First-principles data

hybrid DFT (HSE06) gives tetragonal Rb5AgO2Te in P4/mmm, No. 123 a calculated band gap of 2.39 eV.
DFT (r2SCAN) gives Be2Zn3SSe4 in R3m (at 2 GPa) a calculated band gap of 2.61 eV.
DD-RSH-CAM gives RbK2TlCl4 in P2/m a calculated band gap of 6.91 eV.
hybrid DFT (HSE06) gives trigonal Sr3Ag2Mg2P4 in P-3m1, No. 164 ((10-10) in-plane biaxial strain of +2%, no out-of-plane cell relaxation) a calculated band gap of 0.80 eV.
hybrid DFT (HSE06) predicts that ScIn2GaN4 in C2/m has a calculated band gap of 1.97 eV.
DFT (LDA) gives trigonal TiMoS3Se in P3m1, No. 156 (under uniaxial strain of +0.75% in the [11-20] direction) a calculated band gap of 0.00 eV.
hybrid DFT (HSE06) gives trigonal CaCu2S2 in P-3m1, No. 164 a calculated band gap of 2.38 eV.
DD-r²SCANH predicts that SrAl4O7 in C2/c (+1% uniaxial strain along [010]) has a calculated band gap of 7.67 eV. Measurements on SrAl4O7 (C2/c) find an optical gap of 5.11 eV (powder, doped with 15% Dy3+, combustion synthesis, UV absorption).
hybrid DFT (HSE06) gives rhombohedral CdInPS in R3m, No. 160 (under uniaxial strain of -1.2% in the [0001] direction) a calculated band gap of 1.62 eV.
DFT (PBEsol) gives Sc3Ru2Ir in P4/mmm (on the lattice of Sc3Ru2Ni) a calculated band gap of 0.00 eV.
DFT (LDA) gives Na2YKI5Br in P1 a calculated band gap of 3.33 eV.
vdW-DF-cx predicts that orthorhombic YSc2InN4 in Pmmm, No. 47 (+2.25% isotropic strain within the (010) plane) has a calculated band gap of 0.61 eV.
HSEsol predicts that rhombohedral CaZrN2 in R-3m, No. 166 (-0.5% isotropic strain within the (0001) plane) has a calculated band gap of 1.31 eV.
DFT (r2SCAN) gives SnGe3 in R3m (+0.5% biaxial strain in the (0001) plane) a calculated band gap of 0.00 eV.
hybrid DFT (HSE06) predicts that tetragonal SnPb3S8 in P422, No. 89 (remark: doubtful) has a calculated band gap of 0.46 eV.
M06-SX predicts that rhombohedral LuInSe2 in R-3m, No. 166 has a calculated band gap of 0.91 eV.
DFT (r2SCAN) predicts that orthorhombic MgZn3Se3Te in Amm2, No. 38 has a calculated band gap of 1.73 eV.
DFT (PBEsol) gives orthorhombic B5PAs2Sb2 in Imm2, No. 44 a calculated band gap of 0.65 eV.
DFT (PBEsol) gives orthorhombic PbSi3CGe3 in Pmm2, No. 25 a calculated band gap of 0.00 eV.
N12 predicts that altaite (PbTe) (under uniaxial strain of +2.25% in the [110] direction) has a calculated band gap of 0.61 eV. Experimentally, unstrained PbTe (rock salt, Fm-3m) has a band gap of 0.19 eV (4 K, earlier experiment).
BEEF-vdW gives Ga4N3As in P3m1 a calculated band gap of 0.00 eV.
DFT (PBEsol) gives Zn2CdSe2Te in Cmc21 a calculated band gap of 0.94 eV.
r²SCAN0 gives hexagonal RbKNaP in P63mc, No. 186 a calculated band gap of 1.73 eV.
DFT (r2SCAN) gives rhombohedral Ti2PdTe3Se3 in R3, No. 146 (remark: doubtful: the gap is so narrow that the bands may be crossed or inverted) a calculated band gap of 0.14 eV.
HISS predicts that tetragonal Cs2GeCl5I in I4mm, No. 107 (+0.75% isotropic strain within the (110) plane) has a calculated band gap of 2.59 eV.
DFT (PBEsol) gives rhombohedral Mo3N in R-3c, No. 167 (in the Ti3N lattice) a calculated band gap of 0.00 eV.
hybrid DFT (HSE06) predicts that cubic RuRhCdSn in F-43m, No. 216 (in the RuRhZnSn lattice) has a calculated band gap of 0.00 eV.
TM gives tetragonal HfIr2Ga in I4/mmm, No. 139 (-1.6% isotropic strain within the (001) plane) a calculated band gap of 0.00 eV.
HISS gives orthorhombic SrTiSi2O7 in Cmcm, No. 63 (under uniaxial strain of +0.75% in the [001] direction) a calculated band gap of 6.86 eV.
hybrid DFT (HSE06) predicts that K2CaI3Br in Cm has a calculated band gap of 4.53 eV.
hybrid DFT (HSE06) predicts that hexagonal Mo4ZnSiC2 in P-6m2, No. 187 has a calculated band gap of 0.00 eV.
WC gives orthorhombic GaAl2P2N in Imm2, No. 44 a calculated band gap of 0.82 eV.